Calculated properties

Ag5InSnSb [Pmm2, no. 25] was studied in PW91, where its E_form equals 0.05 eV/atom.
Measurements on BP (F-43m) find a formation enthalpy of -0.598 eV per atom (give or take 0.024, from β-rhombohedral boron and white phosphorus, at 298 K, by fluorine combustion calorimetry). boron phosphide [P-6m2, no. 187] was studied in PBE, where its E_form equals 0.87 eV/atom.
Within LDA, PtSnV2Se8 [P3m1, no. 156] (remark: doubtful: it includes the strain energy of another functional's geometry) is found to have an E_form of -0.44 eV/atom.
BiPb2TaO6 [Pmm2, no. 25] was studied in PBE, where its E_form equals -1.71 eV/atom.
Ca3ZnO4 [Imm2] was studied in MACE-MPA-0 (machine-learned potential), where its E_form equals -2.60 eV/atom.
ZrNb7N8 [P2/m] was studied in WC, where its E_form equals -1.48 eV/atom.
Na3B2V3O12 [P31m, no. 157] was studied in PBE+U, where its E_form equals -2.40 eV/atom.
When HfO2 (monoclinic, P21/c) is measured, the formation enthalpy is -1140 kJ/mol (298 K). OI-hafnium oxide was studied in PBEsol, where its E_form equals -3.68 eV/atom.
CdSbSnI [Pmmn, no. 59] was studied in PET-OMAD-S (machine-learned potential), where its E_form equals -0.19 eV/atom.
MgZnH3F [Amm2, no. 38] was studied in PBEsol, where its E_form equals -0.74 eV/atom.
Ca3AsBiO7 [I4mm, no. 107] was studied in WC (remark: doubtful: it includes the strain energy of another functional's geometry), where its E_form equals -1.92 eV/atom.
K4CoBi2 [C2221, no. 20] was studied in PBE, where its E_form equals -0.07 eV/atom.